Calculated properties

HSE predicts that Na2TlPSe4 (I-42m) (at 4 GPa) (remark: without LO-TO splitting) has a highest Γ-point phonon frequency of 450 cm⁻¹.

SevenNet-l3i5 (machine-learned potential) predicts that Cs2PbF2Cl2 (I4/mmm) (remark: without LO-TO splitting) has a highest Γ-point phonon frequency of 185 cm⁻¹.

r²SCAN gives HfGeSi₂O₈ (Immm) (remark: without LO-TO splitting) a highest Γ-point phonon frequency of 942 cm⁻¹.

PET-OMAD-S+D3(BJ) (machine-learned potential) predicts that zirconium disulfide (R-3m) (+0.5% (0001) biaxial strain) (remark: without LO-TO splitting) has a highest Γ-point phonon frequency of 351 cm⁻¹. When unstrained ZrS2 (P-3m1) is measured, the highest zone-centre phonon is 335 cm⁻¹ (Raman at room temperature).

r²SCAN gives Sc₂MgGeN₄ (I-42m) (remark: without LO-TO splitting) a highest Γ-point phonon frequency of 699 cm⁻¹.

LDA predicts that Pb₃ZnTe₄ (R3m) (remark: without LO-TO splitting) has a highest Γ-point phonon frequency of 198 cm⁻¹.

PET-OMAD-S (machine-learned potential) gives NaKRbAs (P6₃mc) (remark: without LO-TO splitting) a highest Γ-point phonon frequency of 155 cm⁻¹.

HSE gives MgZn₂BaSi₂O₈ (P-3) (remark: without LO-TO splitting) a highest Γ-point phonon frequency of 973 cm⁻¹.

HISS predicts that PdPtSi₄ (P4/mmm) (at a pressure of 5 GPa) (remark: without LO-TO splitting) has a highest Γ-point phonon frequency of 450 cm⁻¹.

r²SCAN predicts that infinite-layer CuSrO₂ (remark: without LO-TO splitting) has a highest Γ-point phonon frequency of 515 cm⁻¹. In experiments on CuSrO2 (Cmcm), the highest zone-centre phonon is 580 cm⁻¹ (single crystal, polarized far-infrared reflectivity fit).

MACE-MPA-0 (machine-learned potential) gives Cr₃Ta₄ (I4/mmm) (lattice parameters set to Ta₄Mo₃ values) (remark: without LO-TO splitting) a highest Γ-point phonon frequency of 229 cm⁻¹.

GGA-PBEsol gives Pd₇Mn (Fm-3m) (lattice parameters set to MnFe₇ values) (remark: without LO-TO splitting) a highest Γ-point phonon frequency of 482 cm⁻¹.